Simulation summary

- zirconium titanate in Pmmm: r2SCAN meta-GGA calculated smallest direct gap 2.280 eV [experiment: ZrTiO4 (alloy, Pbcn): band gap = 3.65 eV (diffuse reflectance at room temperature)]